Simulation summary

Crystal, Space group, System, Method, V/N [Å3/atom], lab value
VLu2AsO8, I-4m2, -, DFT-PBEsol, 12.7, -
NaLaIn2Cl6, R3, -, DFT-PBEsol, 30.8, -
ordered In0.5Al0.5P0.25As0.75, Fmm2, -, DFT (LDA), 24.1, -
delafossite CuYO2, R-3m, biaxially strained by +0.8% in the (0001) plane, PET-OMAD-S+D3(BJ) (machine-learned potential), 14.9, -
CuPt2Y, P4/mmm, -, DFT-PBEsol, 16.3, -
PtS2Cl6, P-1, -, HSE06+D3(BJ), 25.2, -
LaOBr, P4/nmm, -, DFT-PBEsol, 20.7, volume 21.31 Å³/atom (diffraction)
PtTe, P4_2/mmc, -, DFT (r2SCAN), 26.6, PtTe (P63/mmc): volume 19.93 Å³/atom (diffraction)
Al9AgMoW, P312, -, MS0, 15.4, -
GaZr3, Pm-3n, -, PET-OMAD-S (machine-learned potential), 20.0, -
Ba2Zn2Al, C2/m, -, DFT (LDA), 26.7, -
In2BiSbSe4, P2/m, +0.8% biaxial strain in the (001) plane, PET-OMAD-S (machine-learned potential), 26.9, -
Mo3TaTi2, Cmmm, +2% uniaxial strain parallel to [100], HISS, 15.8, -
MgPt2In, Cmcm, -, DFT (r2SCAN), 16.6, -
ZnBeTe2, P-4m2, -1.6% uniaxial strain parallel to [110], DFT-PBEsol, 24.8, -
FeGa, Pm-3m, -, DFT (LDA), 11.3, FeGa (R-3m): volume 13.33 Å³/atom (diffraction)
Rh2RuCuZr8, I4/mmm, -, r2SCAN+SOC, 19.2, -
GaPtMo6, Pm-3, -, hybrid DFT (HSE06), 15.1, -
ordered ZnSe0.25Te0.75, Cmmm, -, PET-OMat-S (machine-learned potential), 23.1, -
ordered In0.25Al0.75Sb, R3m, -, DFT-PBEsol, 30.5, -
In3Y, P6_3/mmc, -, rVV10, 25.7, In3Y (Pm-3m): volume 24.33 Å³/atom (diffraction)
In2NiS4, C2/m, -, BEEF-vdW, 23.9, -
In2ZrBr6, P-3m1, -, r2SCAN+rVV10, 32.1, -
Lu4S, R-3m, -, MS1, 25.8, -
WBaAs3, C2/m, under 3 GPa pressure, PET-OMAD-S (machine-learned potential), 26.3, -
Pd2TaP2, P-3m1, -, DFT (r2SCAN), 15.7, -
Si3GeO8, Pmmm, -, DFT-PBEsol, 8.2, -
ZnPbCdMgSe4, I-4, -, WC, 28.8, -
KC, Immm, -, BEEF-vdW, 27.4, KC (C2/m): volume 32.07 Å³/atom (diffraction)
chalcopyrite GaAgSe2, -, -, B3PW91, 25.3, volume 24.26 Å³/atom (diffraction)
vacancy-ordered double perovskite Cs2HfBr6, Fm-3m, started as Fm-3m, DFT-PBEsol, 34.8, -
Zn4SSe3, P-4m2, -, Stillinger-Weber (force field), 22.1, -